Simulation summary

Crystal  Space group  Case  Method  Remark  Result  observed
monoclinic CeTl2P2S7  P2_1/c  -  OFR2  in its own antiferromagnetic order  net magnetization 0.00 μ_B/atom  -
Ni2SiO4  Fd-3m  -  B3LYP  -  cell volume per atom 9.5 Å³/atom  volume 9.30 Å³/atom (296 K, diffraction)
XA-type CoFe2Si  -  -  PBE+D3  -  lattice constant a 5.550 Å  a = 5.64 Å (polycrystal, 295 K, powder X-ray diffraction)
α-Fe2O3  -  -  r2SCANh  -  formation enthalpy -1.83 eV per atom  formation enthalpy -822.2 kJ/mol (trigonal, 293 K)
hcp Dy  -  -  DFT (LDA)  4f moments left out  local spin moment on Dy 0.00 μB  ordered moment 9.5 μB (for Dy, same in ferromagnetic and helical states, neutron diffraction)
cubic USi3  Pm-3m  -  MS2  -  cell volume per atom 15.7 Å³/atom  volume 16.44 Å³/atom (diffraction)
Al2Ca3Si3O12 garnet  -  -  revTPSS  -  lattice constant a 11.884 Å  a = 11.851 Å (grossular, synthetic end member)
CsTa3O6(SeO3)2  P-3m1  -  MS2  -  cell volume per atom 15.9 Å³/atom  volume 15.47 Å³/atom (293 K, diffraction)
Ge  -  -  PBE+D3  -  second-order elastic constant C33 110 GPa; second-order elastic constant C44 59.4 GPa; second-order elastic constant C66 59.4 GPa  C44 66.7 GPa (300 K)
W5Si3-type V5Si3  -  -  DFT-r2SCAN  -  formation enthalpy -0.62 eV per atom  formation enthalpy -395 kJ/mol
forsterite (Mg2SiO4)  Pnma  -  rev-vdW-DF2  -  theoretical band gap 4.76 eV  optical gap 7.5 eV (forsterite, single crystal, onset of absorption, possibly excitonic, band gap may be higher, optical transmission)
chalcopyrite ZnSiP2  I-42d  -  r2SCAN+rVV10  -  second-order elastic constant C33 150 GPa; second-order elastic constant C44 77.8 GPa; second-order elastic constant C66 75.5 GPa  -
ferruccite (NaBF4)  Cmcm  -  DFT-PBE  -  cell volume per atom 12.8 Å³/atom  volume 12.11 Å³/atom (diffraction)
B2 CoTi  Pm-3m  -  r2SCAN+D3  -  lattice constant a 2.969 Å  a = 2.991 Å
Cs2Cd3Te4  Ibam  -  r2SCAN0  -  theoretical Eg^dir 3.42 eV  band gap 2.45 eV (single crystal, direct, undoped)
monoclinic NiPS3  C2/m  -  vdW-DF3-opt2  -  local spin moment on Ni 1.07 μB  ordered moment 1.05 μB (monoclinic layered honeycomb, for Ni, quoted from earlier experiment)
orthorhombic FeHoO3  -  -  B3LYP  4f levels left out  theoretical Eg^dir 3.54 eV  optical gap 2.07 eV (taking the gap as direct, at room temperature, from a Tauc plot of absorbance, on a polycrystal)
CsCl-type CsBr  -  -  B3LYP  -  zone-center transverse-optic mode frequency ωTO 50.7 cm⁻¹  zone-centre TO phonon 73 cm⁻¹ (CsCl type, infrared reflectivity oscillator fit)
tolbachite (CuCl2)  -  -  r2SCAN0  -  formation enthalpy -0.92 eV per atom  formation enthalpy -220.1 kJ/mol (298 K)
monoclinic HfO2  P21/c  -  BEEF-vdW  -  lattice constant a 5.165 Å; cell length b 5.215 Å; cell parameter along the c axis 5.358 Å; beta 99.46 °  a = 5.117, b = 5.175, c = 5.291 Å (on the paper's own axes)
sodalite-type WAl6Ca4O16  I-43m  -  PBE0  -  theoretical band gap 6.29 eV  -
theta-Fe4Al13  C2/m  -  DFT-r2SCAN  -  formation enthalpy -0.22 eV per atom  -
orthorhombic CdDyCsSe3  Cmcm  r2SCAN+rVV10 optimized structure  DD-r2SCANH  4f levels left out  theoretical band gap 3.74 eV  band gap 2.51 eV (single crystal, (001) face)
cubic NdB6  Pm-3m  -  DFT-PBEsol  -  formation enthalpy -0.47 eV per atom  formation enthalpy -327 kJ/mol, or -0.484 eV per atom (at 298 K)
cubic V4GaS8  F-43m  -  rVV10  -  formation enthalpy -0.96 eV per atom  -
schreibersite (Fe3P)  -  -  B3LYP  -  local spin moment on Fe 2.98 μB  ordered moment 1.84 μB (Fe3P type, for Fe, Fe(II) site, neutron diffraction)
monoclinic SnCaSiO5  C2/c  -  DFT-PBE  -  high-frequency relative permittivity 3.47  -
ZnTe  -  -  RPBE  of the electrons alone, at long wavelengths  refractive index 2.98; birefringence 0.000  refractive index 3.06 (cubic, point group -43m, single crystal, at 589 nm)
cubic SnBaO3  Pm-3m  -  vdW-DF3-opt2  -  second-order elastic constant C33 276 GPa; second-order elastic constant C44 95.6 GPa; second-order elastic constant C66 95.6 GPa  -
matlockite-type SrClF  -  -  PBE+D3  -  lattice constant a 4.120 Å; cell parameter along the c axis 6.977 Å  a = 4.126 Å (PbFCl type)
phenacite-type Zn2GeO4  -  -  BLYP  -  cell volume per atom 14.2 Å³/atom  volume 13.41 Å³/atom (diffraction)
cubic SrF2  -  -  r2SCAN0  -  G_iso 37.4 GPa; polycrystalline elastic modulus E 96.6 GPa; aggregate Poisson's ratio 0.291; second-order elastic constant C11 132 GPa; second-order elastic constant C12 49.4 GPa; second-order elastic constant C13 49.4 GPa  shear modulus 35 GPa (cubic, polycrystal, 293 K), Young's modulus 89 GPa, Poisson's ratio 0.29 (cubic, 293 K, polycrystal average from single-crystal data), C11 123.5 GPa (fluorite, single crystal, 300 K, ultrasonic), C12 43.1 GPa (CaF2 type, single crystal, 298 K)